Simulation summary

Task: estimate the GGA-PBE result for Zr6Mn8Ni8Ge7 in Fm-3m.
Answer: volume per atom 13.9 Å³/atom

Task: estimate the GGA-PBE result for Cu3TeS3Cl in R3m (+1.6% biaxial strain in the (0001) plane).
Answer: volume per atom 21.1 Å³/atom
Experiment gives unstrained Cu3TeS3Cl (R3m) a volume of 20.25 Å³/atom (diffraction).

Task: estimate the CHGNet 0.3.0 (machine-learned potential) result for Ta2NbW2C5 in R-3m (at 10 GPa).
Answer: volume per atom 10.7 Å³/atom

Task: estimate the r2SCAN+SOC result for monoclinic InAg in C2/m, no. 12.
Answer: volume per atom 21.1 Å³/atom

Q: What does r²SCAN give for tetragonal Al2CuRh in P4/mmm, no. 123?
A: The volume per atom is 13.1 Å³/atom.

Task: estimate the PET-OMat-S (machine-learned potential) result for Ba2RuTaO6 in P4/mmm.
Answer: volume per atom 13.8 Å³/atom

Task: estimate the PBE+D3(BJ) result for monoclinic Mg2BrCl3 in Cm, no. 8.
Answer: volume per atom 23.3 Å³/atom

Task: estimate the r²SCAN result for trigonal HgCd2Te3 in P3m1, no. 156.
Answer: volume per atom 35.4 Å³/atom

Task: estimate the GGA-PBE result for rhombohedral TaZrSiN in R3m, no. 160.
Answer: volume per atom 14.8 Å³/atom

Task: estimate the GGA-PBE result for tetragonal GeZn2PSb in P4mm, no. 99.
Answer: volume per atom 22.5 Å³/atom

Task: estimate the PET-OMat-S (machine-learned potential) result for γ-CuTi (+1.5% uniaxial strain along [110]).
Answer: volume per atom 14.4 Å³/atom
Measurements on unstrained CuTi (P4/nmm) find a volume of 14.22 Å³/atom (diffraction).

Task: estimate the GGA-PBE result for L12 Co3Ti.
Answer: volume per atom 11.7 Å³/atom
Experimentally, Co3Ti (Pm-3m) has a volume of 11.80 Å³/atom (diffraction).

Task: estimate the r²SCAN result for monoclinic TaHfC2 in C2/m, no. 12 (P4/mmm order).
Answer: volume per atom 11.7 Å³/atom

Task: estimate the PBE+D3(BJ) result for S in P3221 (at 3 GPa).
Answer: volume per atom 20.0 Å³/atom
In the lab, S (Fddd) at ambient pressure shows a volume of 25.76 Å³/atom (298 K, diffraction).

Task: estimate the GGA-PBEsol result for rhombohedral TiZr4O10 in R-3m, no. 166.
Answer: volume per atom 10.5 Å³/atom

Task: estimate the GGA-PBEsol result for NaLi2 in Fd-3m (at 2.5 GPa).
Answer: volume per atom 22.0 Å³/atom

Task: estimate the CHGNet 0.3.0 (machine-learned potential) result for 4H-barium ruthenate in P63/mmc, no. 194.
Answer: volume per atom 14.1 Å³/atom
Experimentally, BaRuO3 (R-3m) has a volume of 13.78 Å³/atom (diffraction).

Task: estimate the GGA-PBE result for tetragonal ZrHfSi2O8 in I-4m2, no. 119 (-1.2% uniaxial strain along [100]).
Answer: volume per atom 11.0 Å³/atom

Q: What does SevenNet-l3i5 (machine-learned potential) give for orthorhombic In3Au3Hf2 in Amm2, no. 38?
A: The volume per atom is 20.2 Å³/atom.

Q: What does optB88-vdW give for orthorhombic NiPt2Fe in Pmmm, no. 47?
A: The volume per atom is 13.7 Å³/atom.

Q: What does PET-MAD-S 1.6 (machine-learned potential) give for rhombohedral AlGa3As4 in R3m, no. 160?
A: The volume per atom is 22.8 Å³/atom.

Task: estimate the GGA-PBE result for monoclinic VNbRu2N4 in Cm, no. 8 (+2.4% biaxial strain in the (001) plane).
Answer: volume per atom 10.3 Å³/atom

Task: estimate the GGA-PBE result for orthorhombic Ag3Au in Cmmm, no. 65.
Answer: volume per atom 17.8 Å³/atom

Task: estimate the DFT-LDA result for tetragonal TaBiCa2O6 in I4/m, no. 87.
Answer: volume per atom 13.6 Å³/atom